Formula  Symmetry  Case  experiment  Functional  Remark  Result
CeIrAl4Ga2  P4/mmm  -  -  HSE  doubtful: a missing or small moment may come from starting with too little spin, or none  electronic DOS in a window of about ±0.2 eV centered on the Fermi energy 0.332 states/eV per atom
Ti3Ru4  I4/mmm  -  -  LAK  doubtful: it includes the strain energy of another functional's geometry  ΔH_f -0.32 eV atom⁻¹
Al2SeSCl2  Pm  uniaxial [010] strain of +2.4%  -  PBEsol+D3(BJ)  -  theoretical smallest direct gap 3.317 eV
Mg3Cd2S5  R3m  -  -  rev-vdW-DF2  -  theoretical smallest direct gap 1.578 eV
As2S2Se  R3m  using the Sb2S2Se cell parameters  -  rev-vdW-DF2  doubtful: the gap is so narrow that the bands may be inverted  direction-averaged hole mass m_h (harmonic mean) 0.865 mₑ
Pt2Re2Se5Te3  P3m1  -  -  rev-vdW-DF2  doubtful: the run may have ended in a false, metastable or unconverged electronic or spin state  largest local spin magnetic moment μ_spin 0.000 μB
Ca4ZnSn2  R-3m  -  -  PET-OMat-S (machine-learned potential)  -  ΔH_f -0.56 eV atom⁻¹
C5H8NO3PS  P2_1/c  -  -  HSE06+D3(BJ)  -  theoretical smallest direct gap 3.621 eV
RuGa2  Fddd  (001) biaxial strain, ε_∥ = +1%, ε_⊥ = 0  -  MS1  -  strain energy per atom 4.296 meV per atom; average in-plane stress (tensile positive) 3.387 GPa
Pt5Si3  Pbam  -  -  GGA-PBEsol  -  average volume per atom 14.9 Å³/atom
TiNbPd8  P4/m  pressurized to 4 GPa  -  HISS  -  electronic DOS in a window of about ±0.2 eV centered on the Fermi energy 0.586 states/eV per atom
K2HfPoO6  Fm-3m  -  -  GGA-PBEsol  -  lowest optical-branch frequency at the BZ center (negative for an imaginary mode) 68.21 cm^-1; birefringence Δn (n_e − n_o) 0.000
Ag3Sn5  Cm  -  -  HISS  -  electronic DOS in a window of about ±0.2 eV centered on the Fermi energy 0.329 states/eV per atom
ZrTa3  Fm-3m  using the TiTa3 cell parameters  -  AM05  -  electronic DOS in a window of about ±0.2 eV centered on the Fermi energy 1.433 states/eV per atom; Fermi velocity averaged over the Fermi surface 5.115 10⁵ m/s; shear modulus (VRH average) 59.17 GPa; aggregate Young's modulus Y (VRH) 163.1 GPa; elastic tensor component C11 295.5 GPa; elastic tensor component C12 187.5 GPa
Au2HgSiSTe3  Cm  -  -  GGA-PBEsol  without LO-TO splitting  highest Γ-point phonon frequency 479 cm^-1
Mg3HgZn3S7  R3m  -  -  r²SCAN  -  direction-averaged hole mass m_h (harmonic mean) 0.585 mₑ
BaZnSb2  P4/nmm  +2.4% biaxial strain parallel to (001)  -  rev-vdW-DF2  -  average volume per atom 31.7 Å³/atom
HfMoWN3  Imm2  -  -  r²SCAN+SOC  -  electronic DOS in a window of about ±0.2 eV centered on the Fermi energy 0.497 states/eV per atom
Y2Cu2Te  P-6m2  -  -  OFR2  -  average volume per atom 22.6 Å³/atom
Au6PbBi  Pmm2  -  -  GGA-PBEsol  without LO-TO splitting  highest Γ-point phonon frequency 141 cm^-1
indium monotelluride  Fm-3m  uniaxial [110] strain of +2%  unstrained InTe (Fm-3m): volume = 29.22 Å³/atom (diffraction)  PET-MAD-S 1.6 (machine-learned potential)  -  average volume per atom 30.5 Å³/atom
MgTiFe4  F-43m  -  -  GGA-PBEsol  doubtful  cell length a 6.673 angstrom; calculated density 6.607 g/cc; nearest-neighbor distance averaged over all atoms 2.492 angstrom; d_min(Mg–first shell) 2.766 angstrom; distance from magnesium to the furthest atom in its first coordination sphere 2.889 angstrom
BeCd5S4Te2  P3m1  -  -  r²SCAN  -  cell length a 4.204 angstrom; c lattice constant 20.77 angstrom; calculated density 4.985 g/cc; nearest-neighbor distance averaged over all atoms 2.505 angstrom
UNiP2  P4/nmm  -  -  PET-OMat-S (machine-learned potential)  -  bulk elastic modulus 135 GPa
Ba5Sn  P4/mmm  -  -  HSEsol  -  theoretical E_gap 0.00 eV
PtNiSi  P4/nmm  -  -  optB88-vdW  doubtful: it includes the strain energy of another functional's geometry  ΔH_f -0.58 eV atom⁻¹
Au8AgSn2  C2/m  -  -  OFR2  doubtful: it includes the strain energy of another functional's geometry  ΔH_f -0.02 eV atom⁻¹
Cd3SeTe2  I-4m2  -  -  PET-MAD-S 1.6 (machine-learned potential)  without LO-TO splitting  highest Γ-point phonon frequency 164 cm^-1
Ag3BiSe4  I-42m  -2.4% biaxial strain parallel to (001)  -  vdW-DF-cx  -  electronic DOS in a window of about ±0.2 eV centered on the Fermi energy 0.660 states/eV per atom; strain energy per atom 2.327 meV per atom; average in-plane stress (tensile positive) -0.374 GPa
Li2CdGeSe2Te2  Fmm2  -  -  r²SCAN  -  conduction-band effective mass 0.27 mₑ
MgNiSn2O6  R3  -  -  GGA-PBEsol  doubtful  direction-averaged hole mass m_h (harmonic mean) 8.889 mₑ
WFe3Si2  P4/mmm  at 12 GPa  -  r²SCAN  -  cell length a 2.685 angstrom; c lattice constant 8.875 angstrom; calculated density 10.58 g/cc; nearest-neighbor distance averaged over all atoms 2.355 angstrom; d_min(W–first shell) 2.596 angstrom; distance from tungsten to the furthest atom in its first coordination sphere 2.685 angstrom